Calculated properties

Q: What does DFT-PBEsol give for defect chalcopyrite cadmium aluminum sulfide in I-4, #82 (under 4 GPa pressure) (remark: without LO-TO splitting)?
A: The ω_max(Γ) is 481 cm⁻¹.
Experimentally, CdAl2S4 (I-4) has a highest zone-centre phonon of 447 cm⁻¹ (at room temperature, by Raman scattering, on a single crystal).

Q: What does AM05 give for AlGaN₂ in P3m1, #156 (under uniaxial strain of +2% in the [1-100] direction, other dimensions fixed)?
A: The electron effective mass is 0.22 m_0.

Task: estimate the DFT (r2SCAN) result for HfN₂W in P-6m2, #187.
Answer: a 3.150 angstrom, lattice parameter c 10.26 angstrom, density ρ 14.71 g/cm^3, mean nearest-neighbour (NN) spacing 2.196 angstrom, shortest bond length from W to its first coordination sphere 2.166 angstrom and longest W bond length in the first coordination shell 2.256 angstrom

Q: What does PET-OMat-S (machine-learned potential) give for MnNi₂Pd in Pmmm, #47?
A: The volume is 12.6 A^3/atom.

Task: estimate the DFT-PBE result for Ni₃Sb₂Sn₂ in C2/m, #12.
Answer: volume 18.7 A^3/atom

Task: estimate the DFT-PBEsol result for Pb₂ZrTiO₆ (lead zirconate titanate 50/50) in Pmm2, #25 (Pmm2 starting configuration).
Answer: volume 13.6 A^3/atom

Task: estimate the optB88-vdW result for Rb2CdHfSe4 in P-6m2 (+0.75% biaxial strain in the (0001) plane) (remark: doubtful).
Answer: D(E) averaged from about 0.2 eV below to about 0.2 eV above E_F 0.579 states/eV per atom

Task: estimate the DFT-PBE result for GdGaO₃ (gadolinium orthogallate) in R-3c, #167.
Answer: maximum local spin moment 6.780 μB

Task: estimate the rev-vdW-DF2 result for CuSe₂O₅ (copper(II) diselenite) in C2/c, #15 ((010) in-plane biaxial strain of -0.75%) (remark: not the ground state; doubtful: the smearing may have much effect on the result).
Answer: magnetic moment per atom 0.12 μ_B/atom

Task: estimate the rev-vdW-DF2 result for SeTeW in P-6m2, #187 ((0001) in-plane biaxial strain of +1%).
Answer: perpendicular strain ε_⊥ along the (0001) normal -0.458 %

Task: estimate the PET-OMat-S (machine-learned potential) result for MnRhNiSi in F-43m (remark: without LO-TO splitting).
Answer: ω_max(Γ) 253 cm⁻¹

Q: What does DFT-PBE give for Sc2InGaO6 in P-3m1 (+1.5% uniaxial strain along [0001])?
A: The strain energy is 1.778 meV atom⁻¹ and the applied uniaxial stress (σ > 0 for tension) is 3.242 GPa.

Q: What does r2SCAN+rVV10 give for ReCl6 in R-3?
A: The calculated band-gap energy is 0.00 eV.

Q: What does DFT (r2SCAN) give for Nb₃Te₄ in P6₃/m, #176?
A: The volume is 26.4 A^3/atom.
In the lab, it shows a volume of 25.69 Å³/atom (diffraction).

Task: estimate the DFT (r2SCAN) result for CoFe₂ in Fmmm, #69.
Answer: magnetic moment per atom 2.43 μ_B/atom

Task: estimate the DFT (r2SCAN) result for VNbSi2 in R-3m (remark: doubtful).
Answer: lattice parameter c 16.52 angstrom

Task: estimate the DFT-PBE result for Mg₂O₅Zn₃ in I-4m2, #119 (under 3 GPa pressure).
Answer: volume 12.0 A^3/atom

Q: What does DFT (LDA) give for O₄Pb₂Ti in I4/mmm, #139?
A: The volume is 13.5 A^3/atom.

Q: What does DFT (LDA) give for AuO₂ (gold dioxide) in Cmcm, #63 (remark: doubtful: it relaxed to a cell whose proportions differ from the given one's by over 8%)?
A: The volume is 11.6 A^3/atom.

Task: estimate the DFT-PBEsol result for CuF₄In in C2/m, #12 ((001) in-plane biaxial strain of -1.6%) (remark: doubtful: the gap is so narrow that the bands may be crossed or inverted).
Answer: calculated direct gap E_g,dir 0.106 eV

Q: What does PBE+U give for CaCoO₁₀V₃ in P-1, #2?
A: The ΔH_f is -2.30 eV/atom.

Q: What does DFT-PBEsol give for AlNbRuTi in F-43m, #216?
A: The volume is 15.4 A^3/atom.

Q: What does DFT-PBEsol give for Al₃GaN₄ in C2/m, #12 ((001) in-plane biaxial strain of +1%)?
A: The longest Ga bond length in the first coordination shell is 1.928 angstrom and the perpendicular strain ε_⊥ along the (001) normal is -0.597 %.

Task: estimate the CHGNet 0.3.0 (machine-learned potential) result for a freestanding sheet of HfS₃SeSn (ε_xx = +2%, other strain components zero, x ∥ shortest lattice vector).
Answer: strain energy 1.407 meV atom⁻¹ and in-plane uniaxial stress (+ tensile, − compressive) 0.549 N/m

Q: What does LAK give for fcc elemental rhodium?
A: The bulk elastic modulus is 222 GPa.
As measured, it has a bulk modulus of 270 GPa (fcc, 293 K, adiabatic).

Task: estimate the hybrid DFT (HSE06) result for Pb₈S₇Se in P2/m, #10 ((001) in-plane biaxial strain of +0.75%).
Answer: calculated band-gap energy 0.83 eV

Q: What does PBE+SOC give for In in Fm-3m?
A: The D(E) averaged from about 0.2 eV below to about 0.2 eV above E_F is 0.441 states/eV per atom and the average band velocity magnitude at E_F is 14.84 10⁵ m/s.

Q: What does DFT (r2SCAN) give for Al₃InO₆ in Pm, #6?
A: The calculated direct gap E_g,dir is 2.664 eV.

Q: What does MACE-MPA-0 (machine-learned potential) give for BaCaHfO₆Zr in I-4, #82 ((100) in-plane biaxial strain of +0.5%)?
A: The strain energy is 0.684 meV atom⁻¹ and the average in-plane normal stress (+ tensile, − compressive) is 1.529 GPa.

Q: What does MACE-MPA-0 (machine-learned potential) give for GePtS₂Se₂ in P3m1, #156 (remark: doubtful: it includes the strain energy of another functional's geometry)?
A: The ΔH_f is -0.21 eV/atom.

Q: What does PET-OMAD-S+D3(BJ) (machine-learned potential) give for Mg3PAs in Cmme (-1% biaxial strain in the (100) plane)?
A: The volume is 21.2 A^3/atom.

Q: What does DFT-PBEsol give for Ba2ZrTiO6 in P4/mmm?
A: The volume is 13.6 A^3/atom.